Calculated properties

Task: estimate the DFT-LDA result for CaBi (P63/mmc) (-1.6% biaxial strain in the (0001) plane).
Answer: density of states within about 0.2 eV of the Fermi energy 0.335 states/eV per atom, mean carrier speed at the Fermi energy 7.930 10⁵ m/s and average of the two in-plane principal stresses (tension taken as positive) -1.511 GPa

Task: estimate the SCAN+rVV10 result for In5N2AsSb2 (Cm).
Answer: density of states within about 0.2 eV of the Fermi energy 0.109 states/eV per atom

Task: estimate the DFT-LDA result for dilithium peroxide (P4₂/mmc).
Answer: density of states within about 0.2 eV of the Fermi energy 0.437 states/eV per atom

Q: What does r2SCAN+SOC give for Zr₃SSe₃Te₂ (P3m1)?
A: The density of states within about 0.2 eV of the Fermi energy is 0.196 states/eV per atom.

Task: estimate the DFT-LDA result for Ti₂CN (Pnnm).
Answer: density of states within about 0.2 eV of the Fermi energy 0.448 states/eV per atom

Task: estimate the DFT (PBEsol) result for PdRuF₆ (R3̄) (+1% (0001) biaxial strain) (remark: doubtful: two programs disagree under PBEsol).
Answer: density of states within about 0.2 eV of the Fermi energy 0.775 states/eV per atom

Q: What does DFT (PBEsol) give for Lu4CS2 (Cmmm)?
A: The density of states within about 0.2 eV of the Fermi energy is 0.427 states/eV per atom, the modulus of rigidity (Hill average) is 61.22 GPa, the Young's modulus (Voigt–Reuss–Hill average) is 150.3 GPa, the Poisson's ratio (Voigt–Reuss–Hill average) is 0.228, the longitudinal acoustic velocity (polycrystalline average) is 4.335 km s⁻¹ and the transverse acoustic velocity vT in polycrystalline form is 2.575 km s⁻¹.

Task: estimate the DFT (r2SCAN) result for Mn2Mo (I4/mmm) (remark: doubtful).
Answer: density of states within about 0.2 eV of the Fermi energy 0.910 states/eV per atom, mean carrier speed at the Fermi energy 2.748 10⁵ m/s, spin polarization near the Fermi level -40.32 % and highest spin moment of any atom 3.300 Bohr magnetons

Q: What does hybrid DFT (HSE06) give for D022 VPd3 (I4/mmm) (remark: doubtful: the run may have ended in a false, metastable or unconverged electronic or spin state)?
A: The density of states within about 0.2 eV of the Fermi energy is 0.331 states/eV per atom, the spin polarization near the Fermi level is 14.85 % and the highest spin moment of any atom is 1.416 Bohr magnetons.

Q: What does HSE03 give for RhCuAl₄ (P3m1)?
A: The density of states within about 0.2 eV of the Fermi energy is 0.334 states/eV per atom.

Task: estimate the optB86b-vdW result for palladium (-1.5% (111) biaxial strain).
Answer: density of states within about 0.2 eV of the Fermi energy 2.167 states/eV per atom, mean carrier speed at the Fermi energy 2.970 10⁵ m/s, isotropically averaged Drude plasma energy 7.482 eV, intraband plasma frequency ωp (E ∥ ab) 7.710 eV, intraband plasma energy for polarisation parallel to the c axis 7.004 eV and direction-averaged ρλ 4.133 10⁻¹⁶ Ω m²
In the lab, unstrained Pd (Fm-3m) shows a plasma energy of 6.5 eV (crystalline, Drude fit), a plasma energy of 6.5 eV (crystalline, Drude range up to 0.16 eV, damping 0.16 eV, optical) and a plasma energy of 5.46 eV (Drude fit by eye to infrared optical constants).

Task: estimate the HSEsol result for Sr₂CuZn (R3m).
Answer: density of states within about 0.2 eV of the Fermi energy 0.569 states/eV per atom and mean carrier speed at the Fermi energy 6.029 10⁵ m/s

Q: What does hybrid DFT (HSE06) give for MoRh (P4/mmm)?
A: The density of states within about 0.2 eV of the Fermi energy is 0.363 states/eV per atom and the mean carrier speed at the Fermi energy is 9.832 10⁵ m/s.

Q: What does vdW-DF-C09 give for Cu₃O (P6₃22) (in the unit cell of Cu₃N)?
A: The density of states within about 0.2 eV of the Fermi energy is 0.188 states/eV per atom.

Task: estimate the HSEsol result for SrMgAuAg (R3m).
Answer: density of states within about 0.2 eV of the Fermi energy 0.394 states/eV per atom and mean carrier speed at the Fermi energy 8.255 10⁵ m/s

Q: What does AM05 give for CaPdGa2Ge (I4mm)?
A: The density of states within about 0.2 eV of the Fermi energy is 0.325 states/eV per atom.

Q: What does LAK give for Ti₄RhCu₃ (P4mm)?
A: The density of states within about 0.2 eV of the Fermi energy is 0.639 states/eV per atom.

Task: estimate the DFT (PBEsol) result for SrRhGa (P4/nmm) (biaxially strained by +1.5% in the (001) plane, cell otherwise fixed).
Answer: density of states within about 0.2 eV of the Fermi energy 0.287 states/eV per atom, E_strain 4.665 meV per atom and average of the two in-plane principal stresses (tension taken as positive) 2.133 GPa

Q: What does DFT (PBEsol) give for AlCoF₆ (R3̄)?
A: The density of states within about 0.2 eV of the Fermi energy is 0.775 states/eV per atom, the spin polarization near the Fermi level is -100 %, the modulus of rigidity (Hill average) is 45.48 GPa, the Young's modulus (Voigt–Reuss–Hill average) is 93.51 GPa, the elastic tensor component C11 is 81.74 GPa and the elastic tensor component C12 is -26.83 GPa.

Q: What does DFT (r2SCAN) give for Ca2PtPd (Fm-3m)?
A: The density of states within about 0.2 eV of the Fermi energy is 0.225 states/eV per atom, the modulus of rigidity (Hill average) is 24.18 GPa, the Young's modulus (Voigt–Reuss–Hill average) is 65.15 GPa, the elastic tensor component C11 is 90.21 GPa, the elastic tensor component C12 is 61.50 GPa and the elastic tensor component C44 is 34.29 GPa.

Task: estimate the hybrid DFT (HSE06) result for HfNb₂N (P4/nmm) (+1% (001) biaxial strain) (remark: doubtful: the average over energy may be far from the value at the Fermi level itself, and can even change the other way).
Answer: density of states within about 0.2 eV of the Fermi energy 0.577 states/eV per atom

Task: estimate the hybrid DFT (HSE06) result for Sc₂Ru₃Ir (R3̄m) (in the unit cell of Sc₂Fe₃Ir).
Answer: density of states within about 0.2 eV of the Fermi energy 0.533 states/eV per atom

Q: What does DFT-LDA give for RhIr₇ (Fm3̄m)?
A: The density of states within about 0.2 eV of the Fermi energy is 0.922 states/eV per atom.

Q: What does HISS+SOC give for Ge₃Al₅ (Cmmm) (remark: doubtful: it relaxed to a cell whose proportions differ from the given one's by over 8%)?
A: The density of states within about 0.2 eV of the Fermi energy is 0.312 states/eV per atom.